YAgSi [No. 186]; PBEsol (remark: doubtful); ab-plane electron-phonon resistivity at 300 K 28.61 μΩ cm; ρc (phonon-limited, 300 K) 94.60 μΩ cm; electron-phonon coupling parameter 0.117; conduction-electron mean free path at 300 K 21.86 nm
Sc3RhGa2 [No. 123]; r2SCAN (remark: doubtful: the k-mesh, or the interpolation on it, may be too coarse); ab-plane electron-phonon resistivity at 300 K 27.54 μΩ cm; ρc (phonon-limited, 300 K) 31.60 μΩ cm
CdYZn4 [P6/mmm], on the lattice of MgYZn4; PBEsol; ab-plane electron-phonon resistivity at 300 K 27.45 μΩ cm; ρc (phonon-limited, 300 K) 25.73 μΩ cm; electron-phonon coupling parameter 0.786; conduction-electron mean free path at 300 K 4.811 nm
Ag5Al [P-62m]; r2SCAN; ab-plane electron-phonon resistivity at 300 K 5.471 μΩ cm; ρc (phonon-limited, 300 K) 3.692 μΩ cm; electron-phonon coupling parameter 0.231; conduction-electron mean free path at 300 K 23.80 nm
Pt2CuAu [No. 139], on the lattice of Pt2CuZn; PBEsol; ab-plane electron-phonon resistivity at 300 K 9.279 μΩ cm; ρc (phonon-limited, 300 K) 7.201 μΩ cm; electron-phonon coupling parameter 0.283; conduction-electron mean free path at 300 K 11.28 nm
Ti4InSnC2 [P-6m2]; r2SCAN; ab-plane electron-phonon resistivity at 300 K 13.45 μΩ cm; ρc (phonon-limited, 300 K) 39.94 μΩ cm; electron-phonon coupling parameter 0.214; conduction-electron mean free path at 300 K 10.46 nm
Sc2NS [R-3m]; r2SCAN; ab-plane electron-phonon resistivity at 300 K 22.01 μΩ cm; ρc (phonon-limited, 300 K) 39.66 μΩ cm; electron-phonon coupling parameter 0.432; conduction-electron mean free path at 300 K 5.925 nm
Mo2Al2C [No. 194]; r2SCAN; ab-plane electron-phonon resistivity at 300 K 18.57 μΩ cm; ρc (phonon-limited, 300 K) 388.2 μΩ cm; electron-phonon coupling parameter 0.347; conduction-electron mean free path at 300 K 6.643 nm
SrCaAuGa [No. 160], on the lattice of SrCaRhGa; r2SCAN; ab-plane electron-phonon resistivity at 300 K 38.90 μΩ cm; ρc (phonon-limited, 300 K) 93.42 μΩ cm; electron-phonon coupling parameter 0.677; conduction-electron mean free path at 300 K 3.689 nm
RuNiAgAl2 [I4mm], +2.25% biaxial strain in the (001) plane; PBEsol; ab-plane electron-phonon resistivity at 300 K 11.59 μΩ cm; ρc (phonon-limited, 300 K) 15.77 μΩ cm; electron-phonon coupling parameter 0.241; conduction-electron mean free path at 300 K 10.22 nm
cubic ReO3 [No. 221], +1.5% uniaxial strain along [111]; PBEsol; ab-plane electron-phonon resistivity at 300 K 5.364 μΩ cm; ρc (phonon-limited, 300 K) 5.118 μΩ cm; electron-phonon coupling parameter 0.203; conduction-electron mean free path at 300 K 25.93 nm; vs lab value: unstrained ReO3 (Pm-3m): resistivity = 9.2 μΩ cm (295 K), resistivity = 10 μΩ cm (300 K)
TaNbCu2Si4 [No. 99]; r2SCAN; ab-plane electron-phonon resistivity at 300 K 30.59 μΩ cm; ρc (phonon-limited, 300 K) 29.10 μΩ cm; electron-phonon coupling parameter 0.148; conduction-electron mean free path at 300 K 16.48 nm
RuAl5 [No. 140]; r2SCAN; ab-plane electron-phonon resistivity at 300 K 52.38 μΩ cm; ρc (phonon-limited, 300 K) 50.58 μΩ cm; electron-phonon coupling parameter 0.596; conduction-electron mean free path at 300 K 3.795 nm
MgHfZrPd [No. 99]; r2SCAN; ab-plane electron-phonon resistivity at 300 K 16.09 μΩ cm; ρc (phonon-limited, 300 K) 24.34 μΩ cm; electron-phonon coupling parameter 0.300; conduction-electron mean free path at 300 K 9.070 nm
TaWMo2N4 [P-3m1]; r2SCAN; ab-plane electron-phonon resistivity at 300 K 12.95 μΩ cm; ρc (phonon-limited, 300 K) 68.32 μΩ cm; electron-phonon coupling parameter 0.738; conduction-electron mean free path at 300 K 5.227 nm
MgSc2Ir [No. 123], on the lattice of MgSc2Ni; r2SCAN; ab-plane electron-phonon resistivity at 300 K 31.57 μΩ cm; ρc (phonon-limited, 300 K) 78.25 μΩ cm; electron-phonon coupling parameter 0.497; conduction-electron mean free path at 300 K 4.968 nm